DFT results

| Compound | Symmetry | Case | expt. | Functional | V/N [Å³ per atom] |
|---|---|---|---|---|---|
| ordered Al<sub>0.25</sub>In<sub>0.75</sub>As<sub>0.25</sub>Sb<sub>0.75</sub> | Cm | - | - | r2SCAN meta-GGA | 32 |
| InGa<sub>5</sub>P<sub>4</sub>As<sub>2</sub> | P1 | - | - | r2SCAN meta-GGA | 22 |
| Ti<sub>3</sub>Se | Cmcm | - | - | HSE06 hybrid DFT | 16 |
| ordered Cd<sub>0.5</sub>Zn<sub>0.5</sub>S<sub>0.5</sub>Se<sub>0.5</sub> | Pmm2 | +2.4% (001) biaxial strain | - | r2SCAN meta-GGA | 24 |
| Sr6SeSTe4 | C2/m | - | - | r2SCAN meta-GGA | 35 |
| SrAgBi | I4<sub>1</sub>md | - | SrAgBi (P63/mmc): volume = 29.10 Å³/atom (diffraction) | r²SCAN+D3(BJ) | 31 |
| Cs<sub>2</sub>VI<sub>3</sub>F | Immm | under uniaxial strain of +1% in the [010] direction | - | DFT (PBEsol) | 35 |
| CdSc<sub>3</sub>N | Pm-3m | - | - | DFT (PBEsol) | 17 |
| Mo2Co3Ni | P-6m2 | - | - | r2SCAN meta-GGA | 12 |
| Ta<sub>2</sub>MoAlN<sub>2</sub> | P4/nmm | - | - | DFT (PBEsol) | 12 |
| hexagonal diamond elemental silicon | - | under uniaxial strain of +0.5% in the [0001] direction | unstrained Si (Fd-3m): volume = 20.02 Å³/atom (298 K, diffraction) | GFN1-xTB (tight binding) | 22 |
| RbK2ScCl6 | R-3 | +1% uniaxial strain along [11-20] | - | r²SCAN+D3(BJ) | 31 |